crystal; space group; case; functional; remark; result; measured
Ta6GaPb; Pm-3; -; WC; -; calculated band gap 0.00 eV; -
orthorhombic CdCa2GeO5; Pmm2; +4.5% [100]/[001] shear strain; PBE; -; calculated minimum direct band gap 1.871 eV; -
trigonal CdPbSe2; P3m1; external pressure of 2 GPa; LAK; -; me* 0.38 m_0; -
tetragonal TaFeBa2O6; P4/mmm; biaxially strained by -3% in the (001) plane; PBE; not the ground state; εzz (z normal to the (001) plane) 3.565 %; -
orthorhombic MoHfO5; Pmn21; uniaxial [010] strain of +2.4%, laterally clamped; HSE06@PBE; -; calculated minimum direct band gap 2.373 eV; -
cubic PbCsBr3; -; external pressure of 4.5 GPa; PBEsol; -; atomic volume 34.8 Å3/atom; PbCsBr3 (Pm-3m) at ambient pressure: volume 40.45 Å³/atom (diffraction)
hexagonal AlGaIn2O6; P-6m2; uniaxial strain ε = -3% along [11-20]; HSE06+D3(BJ)-ATM; -; calculated band gap 3.81 eV; -
L11 PtCu; R-3m; same cell size and shape as NiPt; PBEsol; -; "density of states N(E) averaged over approximately EF ± 0.2 eV 0.409 states/eV per atom; Fermi velocity averaged over the Fermi surface 7.538 10⁵ m/s"; -
monoclinic AlGaIn2P4; Cm; -; PBE+D3; -; calculated minimum direct band gap 1.122 eV; -
rhombohedral RuTiO3; R3c; -; PBEsol; doubtful: it includes the strain energy of another functional's geometry; formation energy -2.06 eV/atom; -
BeCuO2; I-42d; -; MACE-MPA-0 (machine-learned potential); -; bulk modulus K 150 GPa; -
W2SeTe3; P-6m2; P3m1 order with 0% unlike pairs; rev-vdW-DF2; -; "density 9.501 g/cm^3; average nearest-neighbor distance 2.691 angstrom; lattice constant a 3.473 angstrom; unit-cell edge length c 27.75 angstrom"; -
orthorhombic SnGeSi2O8; Immm; +3% [001]/[100] shear strain; PBEsol; -; "minimum optical phonon frequency ω_min at the Γ point (imaginary modes negative) 132.1 cm⁻¹; ε∞ (isotropic average) 3.998; n_avg (long-wavelength limit, mean over directions) 2.000"; -
hexagonal MoTiN2; P-6; biaxially strained by -0.8% in the (0001) plane; PET-OMat-S (machine-learned potential); -; atomic volume 10.5 Å3/atom; -
orthorhombic ordered Ta0.25Nb0.75N; Pmm2; -; PBEsol; -; atomic volume 10.6 Å3/atom; -
rhombohedral NbTaK2O6; R3m; -; SevenNet-0 (machine-learned potential); -; atomic volume 13.4 Å3/atom; -